First-principles data

[DFT-LDA] Ni3Al4 in C2/m, (001) surface, 13.7 Å film: workfunction = 4.63 eV
[HSE] rhombohedral ordered WS1.5Te0.5 in R3m: calculated largest Eg near the Fermi energy = 0.955 eV, calculated energy separation between the highest filled and lowest empty states = 0.955 eV
[GGA-PBEsol] orthorhombic ordered GaP0.4As0.6 in Imm2: lowest zone-center optical phonon frequency (negative if imaginary) = 64.40 cm-1
[revPBE] wurtzite gallium phosphide, (11-20) face, d_slab = 5.8 Å: calculated band-gap energy = 1.24 eV [observed: GaP (wurtzite, P63mc): band gap 2.13 eV (nanostructure, 4 K)]
[GGA-PBE] FeCo2Ni in Cmmm, Al substituting for Ni, 25% Al: electronic DOS in a window of about ±0.4 eV centered on the Fermi energy = 1.136 states/eV per atom, degree of spin polarisation around EF = -57.97 %, total spin magnetic moment of the cell = 23.96 Bohr magnetons, maximum local spin moment = 2.556 Bohr magnetons
[PBE0@PBE] tetragonal SnPb3O4 in I4mm, two-dimensional structure, 1 layer thick (remark: doubtful): ionization potential (IP) = 5.34 eV
[DFT-LDA] Sn3PbS2Se2, two-dimensional structure (remark: doubtful): electron affinity (EA) = 3.68 eV
[PET-OMat-S (machine-learned potential)] monoclinic ordered Zr0.5Ti0.5Se2 in P2/m, two-dimensional structure, 1 layer thick (remark: doubtful: it includes the strain energy of another functional's geometry): formation enthalpy = -1.21 eV per atom
[rVV10] orthorhombic FeOCl (iron oxychloride) in Pmmn, two-dimensional structure, 1 layer thick (remark: not the ground state): formation enthalpy = -1.06 eV per atom
[GGA-PBEsol] PtCoO2 in R-3m (remark: doubtful): electronic DOS in a window of about ±0.4 eV centered on the Fermi energy = 0.275 states/eV per atom
[GGA-PBE] tetragonal NbNO in I4_1md, (110) face, d_slab = 5.6 Å: surface energy γ = 1.09 J m⁻²
[GGA-PBEsol] Mo (molybdenum): cell parameter a = 3.131 Å, ρ_calc = 10.38 g/cm^3, ⟨dNN⟩ = 2.711 Å, shortest interatomic contact = 2.711 Å [observed: a = 3.146 Å (powder, 309 K, X-ray diffraction), density 10 g/cm³ (rounded to integer)]
[SCAN] 2H-tungsten ditelluride: calculated band-gap energy = 0.86 eV [observed: WTe2 (1T' monolayer, Pmn21): band gap 0.06 eV (monolayer, film, ARPES)]
[GGA-PBEsol] CuAuSn, (001) film, about 13 Å thick ({001} on the underlying tetragonal axes), with Sb for the outermost Sn: ⟨dNN⟩ = 2.692 Å, separation of the outermost nuclei along the surface normal = 10.63 Å, distance from a substituted site to the nearest host atom in the film = 2.909 Å
[PBE0] trigonal ZrPtS4 in P3m1: calculated largest Eg near the Fermi energy = 1.729 eV, calculated energy separation between the highest filled and lowest empty states = 1.729 eV
[GGA-PBE] NiAs-type PtSn in P63/mmc, neutral O interstitial, 32-atom cell: electronic DOS in a window of about ±0.4 eV centered on the Fermi energy = 0.377 states/eV per atom